Simulation summary

Q: What does PBEsol give for Ni$_{2}$CoSi$_{6}$ in P-3m1, trigonal?
A: The cell volume per atom is 13 A^3/atom.

Task: estimate the PBEsol result for W$_{5}$Ti$_{2}$ in Fmmm, orthorhombic (+2% [100] uniaxial strain).
Answer: lattice parameter along the a axis 3.210 Å, lattice parameter b 4.459 Å, c 30.92 Å, theoretical density 15.23 g/cm3, mean nearest-neighbour distance 2.723 Å and shortest Ti–X distance (X in the first shell) 2.735 Å

Task: estimate the AM05 result for tetragonal PbTiO3 in P4mm (at 16 GPa) (remark: doubtful).
Answer: CBM effective mass 0.61 m0

Task: estimate the SCAN result for FeTiO3 in R3c.
Answer: net magnetization 0.0 μB/atom

Q: What does HSE06@PBE give for ilmenite-type ZnSnO3 in R-3?
A: The calculated band gap is 3.3 eV.
In experiments on it, the optical gap is 3.7 eV (at an unstated temperature, by optical absorption).

Q: What does HSE06@PBE give for ZrSi$_{3}$O$_{8}$ in Fmm2, orthorhombic?
A: The calculated band gap is 6.5 eV.

Q: What does SCAN give for Mo$_{2}$WTa$_{2}$ in Fmmm, orthorhombic (-1.6% [001] uniaxial strain)?
A: The density of states within about 0.2 eV of the Fermi energy is 0.520 states/eV per atom.

Q: What does rev-vdW-DF2 give for InBN2 in R32?
A: The cell volume per atom is 13 A^3/atom.

Task: estimate the PET-OMAD-S (machine-learned potential) result for Ga4PSb3 in Cm.
Answer: cell volume per atom 26 A^3/atom

Task: estimate the PBEsol result for Ni$_{5}$PtMn$_{2}$ in P4/mmm, tetragonal.
Answer: net magnetization 1.2 μB/atom

Task: estimate the LAK result for AgInCl4 in C2/m (remark: doubtful: it includes the strain energy of another functional's geometry).
Answer: heat of formation -1.3 eV/atom

Task: estimate the LDA (VWN) result for Ti$_{5}$Hf$_{3}$N$_{8}$ in P4mm, tetragonal (remark: doubtful: it includes the strain energy of another functional's geometry).
Answer: energy relative to the Pmmm ordering -4.455 meV atom⁻¹

Task: estimate the PBE+U result for MnZnSnO4 in Pnma.
Answer: cell volume per atom 13 A^3/atom

Q: What does PET-OMat-S (machine-learned potential) give for CrNaSe$_{2}$ in R-3m, rhombohedral (+4.5% shear deformation between [0001] and [1-100])?
A: The lowest zone-centre optic mode frequency (negative when imaginary) is 94.70 cm^-1.

Task: estimate the PET-OMat-S (machine-learned potential) result for Ga3Al3N5As in Cm (+1% biaxial strain in the (010) plane).
Answer: ΔE vs. the undeformed cell 2.201 meV atom⁻¹ and average of the two in-plane principal stresses (tension taken as positive) 2.799 GPa

Q: What does PBE give for W$_{2}$MoO$_{9}$ in Cmmm, orthorhombic (+1.5% [001] uniaxial strain)?
A: The cell volume per atom is 16 A^3/atom.

Task: estimate the PBE result for Pd$_{3}$NiGe$_{4}$ in Pm, monoclinic.
Answer: heat of formation -0.4 eV/atom

Task: estimate the LDA result for WTa$_{2}$N$_{3}$ in P-6, hexagonal.
Answer: heat of formation -1.1 eV/atom

Q: What does LDA+U give for CuCa$_{2}$O$_{2}$Cl$_{2}$ in I4/mmm, tetragonal?
A: The density of states within about 0.2 eV of the Fermi energy is 0.114 states/eV per atom.

Task: estimate the PBEsol result for Bi$_{5}$Ga in P-62m, hexagonal (remark: doubtful).
Answer: density of states within about 0.2 eV of the Fermi energy 0.587 states/eV per atom

Task: estimate the PBEsol result for Ag2Li2OI2 in I4/mmm.
Answer: harmonic mean of the directional hole effective masses 0.628 m0

Task: estimate the PBEsol result for C-type La$_{2}$O$_{3}$ (ε$_{biax}$ = +2.4% in the (111) plane, all other strains zero).
Answer: ΔE vs. the undeformed cell 16.56 meV atom⁻¹ and average of the two in-plane principal stresses (tension taken as positive) 5.794 GPa

Q: What does PET-OMat-S (machine-learned potential) give for Zn$_{3}$Cd$_{2}$S$_{4}$Se in R3m, rhombohedral ((0001) biaxial strain, ε = -1.2%)?
A: The ΔE vs. the undeformed cell is 2.209 meV atom⁻¹ and the average of the two in-plane principal stresses (tension taken as positive) is -1.299 GPa.

Task: estimate the r2SCAN+rVV10 result for Al$_{2}$In$_{2}$P$_{3}$As in Pm, monoclinic.
Answer: polycrystalline transverse sound velocity 3.146 km/s and elastic Debye temperature θ$_{D}$ 364.8 K